DFT results

Cr1 Fe3 O6 [R3] was studied in PET-OMat-S (machine-learned potential), where its volume equals 10.5 Å³ per atom.

Ag1 Ir1 [Cmmm] was studied in DFT-LDA, where its density of states within about 0.2 eV of the Fermi level equals 1.046 states/eV per atom and its mean Fermi velocity equals 3.893 10⁵ m/s.

AgBF4 [Cmcm] was studied in GGA-PBEsol (remark: doubtful), where its hole mass (harmonic mean over directions) equals 4.511 m_e.

Within GGA-PBE, Lu1 O7 Sc1 Si2 [C2] (ε_[100] = -2.25%, uniaxial) is found to have a calculated smallest direct gap of 4.750 eV.

Hg [R-3m] was studied in r²SCAN+D3(BJ), where its calculated band gap equals 0.00 eV. Experiment gives Hg (solid, R-3m) a band gap of 0 eV (a metal, no gap).

ordered Ta0.5Nb0.5STe [P-6m2] was studied in DFT-LDA, where its density of states within about 0.2 eV of the Fermi level equals 0.859 states/eV per atom.

Au3 Cl1 Cs1 P1 [P3m1] was studied in PET-MAD-S 1.6+D3(BJ) (machine-learned potential) (remark: doubtful: it relaxed to a cell whose proportions differ from the given one's by over 8%; without LO-TO splitting), where its highest zone-center phonon frequency equals 378 cm⁻¹.

Within GGA-PBE, Al2 Co2 Ti1 [I4/mmm] (-1% (001) biaxial strain) is found to have a lattice constant a of 2.762 Å, a lattice constant c of 17.48 Å, a density of 5.470 g/cm³, a mean distance to the nearest neighbour of 2.525 Å, a shortest distance from Co to its first shell of neighbours of 2.424 Å and a longest distance from Co to its first shell of neighbours of 3.006 Å.

As [Pm-3m] was studied in GGA-PBE, where its volume equals 20.4 Å³ per atom. Experimentally, As (R-3m) has a volume of 21.30 Å³/atom (4 K, diffraction).

Within GGA-PBE, C2 Cr1 Ir5 Mg2 [P4/mbm] is found to have a lattice constant a of 9.513 Å and a lattice constant c of 2.897 Å.

Within PET-OMat-S (machine-learned potential), Hg1 Mg1 Te3 Zn1 [Imm2] is found to have a bulk modulus of 36 GPa.

Within PET-OMat-S (machine-learned potential), Ni2 Pt1 Si4 Ti1 [Pm] (remark: doubtful: it relaxed to a cell whose proportions differ from the given one's by over 8%; without LO-TO splitting) is found to have a highest zone-center phonon frequency of 396 cm⁻¹.